DFT results

According to GGA-PBEsol, Si4CGe3 in Amm2, no. 38 (-0.8% uniaxial strain parallel to [010]) has a volume of 18 Å³/atom.
At the SevenNet-l3i5 (machine-learned potential) level, GaAl2B2N5 in R3m, no. 160 shows a volume of 9 Å³/atom.
At the GGA-PBEsol level, GaAlAsP in Pm, no. 6 shows a volume of 22 Å³/atom.
At the WC level, PbOsPAs in P3m1, no. 156 shows a volume of 24 Å³/atom.
At the PBE+D3(BJ) level, Ga4TeSe2S in P3m1, no. 156 shows a volume of 25 Å³/atom.
At the GGA-PBEsol level, rhombohedral Sb in R-3m, no. 166 shows a volume of 30 Å³/atom. Experiment gives it a volume of 30.14 Å³/atom (diffraction).
According to MACE-MPA-0 (machine-learned potential), BiAsO4 in I-4, no. 82 has a volume of 23 Å³/atom. In the lab, BiAsO4 (P21/c) shows a volume of 13.35 Å³/atom (diffraction).
According to GGA-PBE, TiAg in Pm-3m, no. 221 has a volume of 18 Å³/atom. Experimentally, TiAg (P4/mmm) has a volume of 17.17 Å³/atom (diffraction).